First-principles data

At the LDA level, SbNbBi2Br2 (P-6m2) shows a density of states within about 0.2 eV of the Fermi energy of 0.514 states/eV per atom. At the PBE level, In2GaAl3P2N4 (P1) (+3.6% biaxial strain in the (001) plane) shows a cell parameter a of 5.867 Å, a lattice constant b of 6.251 Å, a cell parameter along the c axis of 6.038 Å, a volumetric mass density of 4.334 g/cm3, a mean nearest-neighbour distance of 2.075 Å and a minimum first-shell coordination distance d_min of Ga of 1.989 Å. At the LDA level, Na2CdPb (F-43m) shows a density of states within about 0.2 eV of the Fermi energy of 0.158 states/eV per atom, a Fermi velocity averaged over the Fermi surface of 7.229 10⁵ m/s, a modulus of rigidity (Hill average) of 15.09 GPa, a Young's modulus E in the Hill approximation of 39.39 GPa, an elastic constant C11 of 42.77 GPa and an elastic constant C12 of 29.15 GPa. At the rigid-ion Morse (force field) level, monoclinic MgO2Zn (Cm) shows an atomic volume of 12 Å³ per atom. At the PBEsol level, monoclinic CoNiSi4 (C2/m) shows a density of states within about 0.4 eV of the Fermi energy of 0.183 states/eV per atom. According to PBE, trigonal Mo2SSe2Te (P3m1) (at 8 gigapascals) (remark: doubtful: the gap is so narrow that the bands may be crossed or inverted) has a calculated minimum direct band gap of 1.048 eV. At the PBEsol level, orthorhombic HfO5W (Pmn2_1) shows an atomic volume of 14 Å³ per atom. According to PBE, monoclinic C5HfTa2W2 (C2) (at 8 gigapascals) has a density of states within about 0.2 eV of the Fermi energy of 0.623 states/eV per atom. At the PBE+D3(BJ) level, MgZn2Te3 (P63mc) shows a CBM effective mass of 0.11 mₑ. According to SevenNet-l3i5 (machine-learned potential), monoclinic CoPt3Si4Zr4 (Pm) has a formation energy of -1.1 eV/atom. At the PBE level, tetragonal AsBeLi (P4/nmm) shows an atomic volume of 15 Å³ per atom. Measurements on it find a volume of 14.57 Å³/atom (diffraction). According to LAK, Ta3NbNi8 (P3m1) (+4.5% shear strain between [0001] and [1-100]) has a density of states within about 0.4 eV of the Fermi energy of 1.204 states/eV per atom. At the r2SCAN level, tetragonal BaHf2O6Sr (P4/mmm) (+0.5% axial strain in the [001] direction) shows an atomic volume of 14 Å³ per atom. At the PBEsol level, rhombohedral NbTi (R-3m) shows a volumetric mass density of 6.931 g/cm3, a mean nearest-neighbour distance of 2.794 Å, a cell parameter a of 9.144 Å and a cell parameter along the c axis of 5.589 Å. According to r2SCAN, monoclinic AsNb4P3 (C2) (applied [001]–[010] shear of +1.5%) (remark: doubtful) has a density of states within about 0.2 eV of the Fermi energy of 0.104 states/eV per atom. According to GFN1-xTB (tight binding), 24R-silicon carbide (applied [0001]–[1-100] shear of +2.4%) has a calculated bandgap energy of 2.0 eV. In experiments on unstrained SiC (24R, R3m), the band gap is 2.73 eV (8 K, exciton energy gap). According to HSE06@PBE, tetragonal AlO6Pb2Ta (P4/mmm) has a calculated bandgap energy of 2.9 eV. According to LDA, cubic selenium (Pm-3m) has a density of states within about 0.2 eV of the Fermi energy of 0.512 states/eV per atom and a Fermi velocity averaged over the Fermi surface of 15.74 10⁵ m/s. At the PBEsol level, tetragonal F4MnNa2 (I4/mmm) shows a CBM effective mass of 0.56 mₑ. At the PET-MAD-S 1.6 (machine-learned potential) level, HfTiZr2O8 (P-42m) (+1.5% uniaxial strain along [001]) shows an atomic volume of 11 Å³ per atom. According to TPSS, monoclinic Hf3Se8Sn (C2/m) (remark: doubtful: it includes the strain energy of another functional's geometry) has a formation energy of -1.0 eV/atom. According to PBEsol, a two-dimensional crystal of S3Se3Sn2Ti (uniaxial ε = +1% along the shortest lattice translation) has an elastic strain energy of 0.588 meV/atom and a uniaxial stress as force per unit width (positive for tension) of 0.533 N/m. According to PET-OMat-S (machine-learned potential), trigonal EuGeN2 (P3m1) has an elastic constant C44 of 7.23 GPa. According to PBEsol, tetragonal O3PbRu (I4/mcm) (remark: doubtful) has an atomic volume of 12 Å³ per atom. At the PBE+D3(BJ) level, TaMo2ReS8 (Pmm2) (+2% biaxial strain in the (010) plane, other dimensions held) shows a mean nearest-neighbour distance of 2.414 Å, a minimum first-shell coordination distance d_min of S of 2.401 Å and a maximum first-shell bond length around sulfur of 2.461 Å. According to GFN1-xTB (tight binding), hexagonal S4WZr (P-6m2) (remark: doubtful: it relaxed to a cell whose proportions differ from the given one's by over 8%; without LO-TO splitting) has a highest phonon wavenumber at q = 0 (without LO–TO splitting) of 389 cm^-1. According to PET-OMAD-S (machine-learned potential), rhombohedral AsNSnZn (R3m) has a formation energy of 0.1 eV/atom. At the PBE level, orthorhombic hafnium silicate (Cmmm) shows a m_h* (harmonic average over directions) of 1.717 mₑ. At the LDA level, orthorhombic Ba2F3N3Ru2 (Fmm2) (+1.6% axial strain in the [100] direction) shows a density of states within about 0.2 eV of the Fermi energy of 0.201 states/eV per atom. According to LDA, cubic AuNSc3 (Pm-3m) has a minimum optical phonon frequency ω_min at the Γ point (imaginary modes negative) of 104.9 cm^-1. According to HSE06@PBE, NaNbS2 (P63/mmc) (-3% biaxial strain in the (10-10) plane) has a calculated bandgap energy of 1.1 eV. At the WC level, hexagonal CNb2O (P-6m2) shows a density of states within about 0.2 eV of the Fermi energy of 0.126 states/eV per atom.